Simulation summary

According to r2SCAN, RuBr2F (Immm) has a minimum plasma frequency over polarization directions of 0.43 eV, a flat-surface absorptance averaged over the solar spectrum of 77 %, a localized surface plasmon resonance quality factor −ε1/ε2 at 1550 nm of 0.00, a reflectance (1550 nm) of 38 % and a polarised reflectance contrast ΔR at 1550 nm of 63 points.
In the lab, NaH (Fm-3m) shows a volume of 14.53 Å³/atom (diffraction). At the r²SCAN+rVV10 level, NaH (Fm-3m) shows a mean atomic volume of 14 Å^3/atom.
According to vdW-DF-cx, TlTaS2 (P-6m2, No. 187) has a net spin moment of 0.0 μB per atom.
At the PBEsol level, Y3InN (Pm-3m, No. 221) shows a ρ of 6.09 g/cm^3 and a density of states at the Fermi level of 0.38 per eV per atom.
At the r2SCAN level, CaCdSi2P4 (I-4, No. 82) shows a mean atomic volume of 22 Å^3/atom.
According to isotropic Eliashberg theory in PBEsol, LuZrTcBe (P4mm) has a superconducting critical temperature Tc from the isotropic Eliashberg equations of 1.3 K.
At the r2SCAN level, RhSn4 (P3_121, No. 152) shows an rms Fermi velocity of 3.55 10⁵ m/s.
At the linear response in PBEsol level, Rb2Nb4O5F2 (I4/mmm) shows a λ of 0.20.
At the r2SCAN level, BiTaNF5 (P2_1/m, No. 11) shows a net spin moment of 0.0 μB per atom.
According to r2SCAN, MgBr2O4 (P21/c) (remark: without LO-TO splitting) has a highest Γ-point phonon frequency of 779 1/cm.
At the r2SCAN level, Tl4ZnB4O9 (C2) shows a net spin moment of 0.0 μB per atom.
According to a learned potential, harmonic, on a structure that the potential relaxed and DFT didn't, SrCd2Sn2 (I4/mmm, No. 139) (element: Sr) has a lowest Γ-point optical phonon frequency from a machine-learned potential (negative if imaginary) of -49 1/cm, an ω_max(Γ) (MLIP, no LO-TO splitting) of 180 1/cm, a lowest vibrational wavenumber among modes that double the unit cell (machine-learned force field, negative when imaginary) of -32 1/cm, a MLIP minimum phonon frequency ω_min (negative if imaginary, otherwise 0) of -49 1/cm and a highest phonon wavenumber calculated with a machine-learning force field of 180 1/cm.